Computed values

Formula, Space group, Case, Theory, Remark, Result, observed
Li₅PO, F4̄3m, -, DFT-PBEsol, without LO-TO splitting, highest Γ-point phonon frequency 889 cm⁻¹, -
RuAl, Pm-3m, on the lattice of NiAl, DFT (LDA), -, Poisson's ratio (Voigt–Reuss–Hill average) 0.304; longitudinal wave velocity of the polycrystalline aggregate 8.179 km s⁻¹; transverse wave speed c_T in a polycrystalline solid 4.341 km s⁻¹; θ_D from the mean sound velocity 641.5 K, "unstrained RuAl (Pm-3m): Poisson's ratio = 0.28 (polycrystal, experimental column of Table 8)"
pyrite-type MgTe2, Pa-3, +0.75% biaxial strain in the (111) plane, DFT (LDA), -, lowest zone-center optical phonon frequency (negative if imaginary) 52.40 cm⁻¹, -
TlO4Cl, F-43m, "+2.25% biaxial strain in the (110) plane, other dimensions held", revPBE, doubtful, harmonic average of the effective mass of holes over crystal directions 3.844 m₀, -
NaLiCl₂ (sodium lithium chloride), P4/mmm, -, PET-MAD-S 1.6 (machine-learned potential), -, bulk modulus B 31 GPa, -
face-centered cubic iridium, -, -, DFT (LDA), -, mean atomic volume 13.8 Å³ per atom, volume = 14.15 Å³/atom (diffraction)
CrZr₂N₃ (chromium zirconium nitride), I4/mmm, -, MACE-MPA-0 (machine-learned potential), -, mean atomic volume 11.4 Å³ per atom, -
AlGaV₂Se₈ (aluminum gallium vanadium selenide), C2, -, revPBE, -, theoretical smallest direct gap 0.170 eV, -
In₃Ga₄N₂As₅, R3m, -, DFT-r2SCAN, -, formation enthalpy -0.18 eV/atom, -
M'-yttrium tantalate, -, -3% (100) biaxial strain, DFT-PBEsol, -, conduction-band effective mass 1.61 m₀, -
phoenicochroite (CrPb₂O₅), -, under uniaxial strain of -0.8% in the [100] direction, DFT-r2SCAN, -, theoretical band gap 1.87 eV, "CrPb2O5 (C2/m): band gap = 2.2 eV (film, spectral photoconductivity)"
B4SbP3, P-43m, +3% biaxial strain in the (110) plane, DFT-PBEsol, -, conduction-band effective mass 0.32 m₀, -
hafnium ditelluride, P3̄m1, -, optB88-vdW, without LO-TO splitting, highest Γ-point phonon frequency 165 cm⁻¹, -
TaNbAl₆ intermetallic, P4/mmm, -, PBEsol+SOC, -, density of states within about 0.2 eV of the Fermi energy 0.131 states/eV per atom, -
Heusler MnPd₂Ge, -, -, DFT-PBEsol, -, mean atomic volume 14.3 Å³ per atom, -
KSrHfBiO₆, F4̄3m, +0.75% (001) biaxial strain, DFT-PBEsol, doubtful, conduction-band effective mass 0.36 m₀, -
IrCo3Si4, Pm, -, DFT-PBE, -, formation enthalpy -0.57 eV/atom, -
Be₂ZnCd₃SSe₅, P3m1, -, DFT-PBE, -, ρ_calc 4.945 g/cm^3; average nearest-neighbor distance 2.417 angstrom; lattice parameter a 4.016 angstrom; unit-cell parameter c 20.38 angstrom; average of the 4 shortest interatomic distances from the Be site 2.366 angstrom, -
CoAgCu₂ intermetallic, Cmmm, -, EAM (force field), -, bulk modulus B 123 GPa, -
Pt2Mo-type VNi2, Immm, -2% uniaxial strain along [010], DFT-PBEsol, -, mean atomic volume 10.9 Å³ per atom, unstrained VNi2 (Immm): volume = 11.57 Å³/atom (diffraction)
K₄SbTaO₆, P3, under uniaxial strain of -4.5% in the [0001] direction, DFT-PBE, -, average lateral strain 0.153 %, -
IrCoAgAl intermetallic, F4̄3m, -, WC, -, net spin moment 0.31 μ_B/atom, -
lithium gallium oxide, P6₃/mmc, -, GW (G0W0@PBE), -, theoretical smallest direct gap 4.795 eV, "LiGaO2 (Pna21): band gap = 5.6 eV (powder, optical band gap)"
ReFe9, P-6m2, -, DFT-PBEsol, -, density of states within about 0.2 eV of the Fermi energy 1.139 states/eV per atom, -